formula & symmetry & case & functional & remark & result & lab value \\
\hline
Nd2(CN2)NCl & Cmmm & gap: HSE06, wavelength: 589, thickness: 500 & r2SCAN+rVV10 with independent particles and HSE06's gap, at long wavelengths & - & n(0) (IPA) 2.19; Δn(ω→0) in the IPA 0.101 & - \\
cyclododecasulfur (S) & - & (021) surface plane & r2SCAN+rVV10 & - & surface energy γ 0.14 J m⁻² & - \\
KAu3In4 & C2/m & - & r²SCAN & - & net magnetic moment μ 0.00 Bohr magnetons per atom & - \\
Sc6SbSe4 & C2/m & - & r²SCAN & - & enthalpy of formation -1.47 eV per atom & - \\
ZrBr & R-3m & - & optB86b-vdW & - & enthalpy of formation -1.05 eV per atom & - \\
RbNa3Ag8 & R3m & - & r2SCAN with the coupling to phonons & - & linear specific heat coefficient γel (r2SCAN, incl. any SOC correction) 10.30 mJ/(mol K²) & - \\
Ti10Ga3Sb3 & Fmm2 & - & PBEsol & - & bulk modulus 130 GPa & - \\
Mg3TeSe2 & Cmc21 & temperature: 600, bands: hse06, carriers: holes, doping: 19 & perturbation theory (r2SCAN) & - & electronic dielectric constant supplied to AMSET 4.5 & - \\
Sc3MgAu4 & R-3m & - & r2SCAN+rVV10 & - & enthalpy of formation -0.81 eV per atom & - \\
Ca2SiO4 & Imma & - & r²SCAN & - & average volume per atom 12.5 Å^3/atom & Ca2SiO4 (P21/c): volume = 12.38 Å³/atom (diffraction) \\
Ti4TaC4 & C2/m & spin-orbit: if heavy & the Boltzmann equation for a metal (on r2SCAN's electron-phonon coupling, with PBEsol's spin-orbit correction) & - & r2SCAN electron-phonon resistivity at 300 K, SOC-corrected where applicable 21.39 μΩ cm; lowest principal value of ρe-ph at 300 K from r2SCAN with any correction for spin-orbit interaction 17.98 μΩ cm; r2SCAN electrical resistivity anisotropy ratio (max/min, including any SOC correction) 1.81; r2SCAN electron mean free path at 300 K, including any spin-orbit correction 9.9 nm; Drude relaxation time at 300 K (r2SCAN, with any spin-orbit correction) 22.5 fs; r2SCAN resistivity of a square wire of width 8 nm at 300 K, including any spin-orbit correction 36.0 μΩ cm & - \\
Cd2Zn2Te3S & C2 & - & r2SCAN+rVV10 & - & highest principal lattice thermal conductivity (LTC) at 300 K from an r2SCAN phonon BTE calculation 4.90 W m⁻¹ K⁻¹ & - \\
Ge2Te3 & P-31m & (10-13) surface & r²SCAN & - & work function φ 4.90 eV & - \\
La2Zn5Sn & Cmcm & - & r²SCAN & - & width of the spectral range with hyperbolic behavior 0.00 eV; chroma √(a*² + b*²) 1; CIELAB L* 79; CIELAB red–green component -1; b* 0.0; minimum ħω_p over polarizations 1.97 eV & - \\
MgZn3Se4 & I-42m & - & HSE06 & - & enthalpy of formation -1.00 eV per atom & - \\
Sc3Fe7B2 & R-3m & - & r²SCAN & - & principal plasma energy ratio ħω_p,mid/ħω_p,max 0.65; planar-surface αs 41 %; T_vis (daylight, 10 nm thick film) 24 %; −ε′/ε″ (633 nm) 0.17; reflectance at 633 nm 58 %; reflectance difference between polarizations at 633 nm 0 points & - \\
orthorhombic Bi4Ti3O12 & Aea2 & - & r²SCAN & - & mass per unit volume 7.93 g cm⁻³; energy relative to competing phases -16 meV per atom; cohesive energy 5.30 eV per atom & density = 7.85 g/cm³ (orthorhombic) \\
AlAsO3 & R-3 & temperature: 300 & HSE06+D3 & - & mean phonon thermal conductivity κph at 300 K for isotopically pure material (Boltzmann transport, HSE06) 37.44 W m⁻¹ K⁻¹; four-phonon scattering fraction for heat-carrying phonons at 300 K (BTE, HSE06) 2.0 %; Λ50 at 300 K (phonon BTE, HSE06) 158.5 nm & - \\
CuAlTe2 & I-42d & temperature: 300, mass of: Al, mass: 69.7 & Boltzmann equation in r2SCAN, with Al's mass set to 69.7 & - & orientation-averaged phonon thermal conductivity at 300 K from the Boltzmann transport equation using r²SCAN and a modified mass for one element 11.00 W m⁻¹ K⁻¹; phonon thermal conductivity κph in the highest-κ direction at 300 K, from the Boltzmann equation with r2SCAN and a modified mass for one element 11.10 W m⁻¹ K⁻¹; lattice thermal conductivity along the least conductive direction at 300 K (BTE, r2SCAN, one element's atomic mass modified) 10.95 W m⁻¹ K⁻¹; lattice thermal conductivity anisotropy κ_max/κ_min at 300 K with one element's mass changed (BTE, r2SCAN) 1.01; κ_lat (avg., isotopically pure, 300 K, r2SCAN-BTE, mass of one element modified) 11.18 W m⁻¹ K⁻¹; average phonon linewidth-to-frequency ratio at 300 K from the r2SCAN Boltzmann transport equation with the mass of one element modified 1.03 % & - \\
Hf2SnN MAX phase & P63/mmc & - & LDA & - & enthalpy of formation -1.27 eV per atom & - \\
Rb3FeO3 & C2/m & - & r2SCAN, calibrated & - & ⁵⁷Fe Mössbauer isomer shift δ 0.24 mm/s & - \\
Ba2YGaTe5 & Cmc21 & (112) surface plane & r2SCAN+rVV10 & - & surface energy γ 0.58 J m⁻² & - \\
GaGeS3 & P-31m & - & r2SCAN+rVV10 & - & net magnetic moment μ 0.00 Bohr magnetons per atom & - \\
MgAgAs-type ErPdSb & - & - & r2SCAN+rVV10 & - & enthalpy of formation -1.25 eV per atom & - \\
Ni4H & Pm-3m & - & PBEsol & - & phonon-limited electrical resistivity at 300 K in the lowest-resistivity direction 4.70 μΩ cm; mean spin polarization of the phonon-limited electrical conductivity 63 %; magnitude of the mean phonon-limited current spin polarization 63 %; maximum spin polarization of the phonon-limited current over all directions 63 % & - \\
BaAu2Se2 & I41/amd & - & HSE06 & - & highest zone-centre vibrational wavenumber from HSE06, excluding the LO shift 239 cm-1; dS/dΩ of the strongest Raman line with ω > 50 cm⁻¹ (HSE06) 464.3 10⁻⁹ per cm and steradian; total Raman dS/dΩ (HSE06, non-LO modes with ω > 50 cm⁻¹) 739.9 10⁻⁹ per cm and steradian; HSE06 area fraction of the strongest peak in the Raman spectrum 63 %; ω of the strongest Raman mode in HSE06 207 cm-1 & - \\
HfZn2Al & P4/mmm & - & r²SCAN & - & mass per unit volume 8.66 g cm⁻³; energy relative to competing phases -10 meV per atom; cohesive energy 3.58 eV per atom; DOS at EF 0.27 per eV per atom & - \\
V4O7 & P-1 & temperature: 300 & HSE06 & without scattering by spins & κL along the highest-κL direction (BTE, HSE06, 300 K) 13.84 W m⁻¹ K⁻¹; mean phonon thermal conductivity κph at 300 K for isotopically pure material (Boltzmann transport, HSE06) 12.06 W m⁻¹ K⁻¹; lattice thermal conductivity κa at 300 K (Boltzmann transport, HSE06 hybrid functional) 11.60 W m⁻¹ K⁻¹; HSE06-BTE κl ∥ b at 300 K 11.67 W m⁻¹ K⁻¹; κL,c (300 K, BTE, HSE06) 12.21 W m⁻¹ K⁻¹ & - \\
Pt3Si & C2/m & - & r2SCAN, for the best-conducting or the mean polarisation & above a zero of ε1 at 0.30 eV that is too damped to count & lowest plasmon energy (best-conducting or mean polarization) 18.81 eV & - \\
ZnBeTe2 & I-42d & - & HSEsol & - & ε(0) 9.1 & - \\
Ti5Re4Cu & P4/mmm & - & r2SCAN, with independent particles & - & extinction coefficient k of the film at 365 nm 2.79; 365 nm refractive index (RI) of the film 3.78 & - \\
Mg4Te3S & Pmm2 & temperature: 300, mass of: S, mass: 79.0 & Boltzmann equation in r2SCAN+rVV10, with S's mass set to 79 & - & orientation-averaged phonon thermal conductivity at 300 K from the Boltzmann transport equation using r²SCAN and a modified mass for one element 8.97 W m⁻¹ K⁻¹; phonon thermal conductivity κph in the highest-κ direction at 300 K, from the Boltzmann equation with r2SCAN and a modified mass for one element 10.38 W m⁻¹ K⁻¹; lattice thermal conductivity along the least conductive direction at 300 K (BTE, r2SCAN, one element's atomic mass modified) 7.89 W m⁻¹ K⁻¹; lattice thermal conductivity anisotropy κ_max/κ_min at 300 K with one element's mass changed (BTE, r2SCAN) 1.32; κ_lat (avg., isotopically pure, 300 K, r2SCAN-BTE, mass of one element modified) 9.36 W m⁻¹ K⁻¹; average phonon linewidth-to-frequency ratio at 300 K from the r2SCAN Boltzmann transport equation with the mass of one element modified 0.87 % & - \\